Compound  Symmetry  Case  experiment  Method  Remark  Result
SrCa2B12O21  Pm, No. 6  -  -  r²SCAN  -  clamped-ion permittivity ε∞ computed with the r2SCAN functional 3.03
Ta2FeIrGeSb  Pmn2_1, No. 31  -  -  r2SCAN+rVV10  -  volume 17.4 Å³ per atom
Sr7PbO8  Fm-3m, No. 225  -  -  the study of doping limits (r2SCAN, against HSE06's band edges)  -  p-type Fermi-level pinning energy above the valence-band maximum 0.46 eV; n-type Fermi-level limit below EC 1.76 eV
Ca2PdC6  R-3m, No. 166  -  -  r²SCAN  -  elongation of the crystal's equilibrium form 1; flatness of the equilibrium crystal habit 4.54; dominant facet family's share of the equilibrium crystal shape (ECS) area 58 %; area-averaged γ of the equilibrium crystal shape (ECS) 0.73 J/m²; energy of formation for a particle 5 nanometres in size -0.081 eV atom⁻¹; Wulff shape sphericity Ψ 0.66
K2W6Se3S3  P-3  -  -  HSE06  -  calculated smallest direct gap 0.30 eV
BaSiS3  Pnma  -  -  r²SCAN  -  shear modulus μ 25 GPa; Young's modulus E 61 GPa
CaF2-type NiSi2  -  -  -  LDA  -  bulk elastic modulus 168 GPa
Sc5Ta2N8  C2/m, No. 12  -  -  a learned potential, on a structure that the potential relaxed and DFT didn't  -  volume of the MLFF-optimized structure without DFT optimization 11.64 Å³ per atom; MLFF formation energy E_form of the MLFF-optimised structure without DFT re-optimisation -1.779 eV atom⁻¹; MLIP energy above competing phases (MLIP-relaxed structure, no DFT relaxation) 41 meV/atom
Co4(HPO2Cl)(H2PO2)3Cl4·4H2O  P1, No. 1  -  -  r2SCAN+U+rVV10  -  volumetric mass density 2.54 g cm⁻³; decomposition energy ΔEd (compound minus competing phases) 36 meV/atom
Ta2NiS6  C2/m  -  -  r2SCAN+rVV10  -  interlayer sliding barrier 4.37 meV/Å²; barrier height for layer gliding (at the higher-barrier gap where there are two) 4.37 meV/Å²
Zn2NBr  Pnma, No. 62  -  Zn2NBr (Pna21): band gap 3.28 eV  HSE06  -  calculated VBM–CBM gap 3.31 eV
TaW2Ge  P4/nmm, No. 129  (001) surface  -  r²SCAN  on (001), next to Ge  r²SCAN barrier height Eb for dissociative chemisorption of gaseous H2O 0.89 eV; r²SCAN barrier height ΔE‡ for dissociating adsorbed H2O 1.00 eV; ETS for H2O dissociation in r2SCAN 0.89 eV; r2SCAN dissociative adsorption energy of H2O (adjacent fragments) 0.00 eV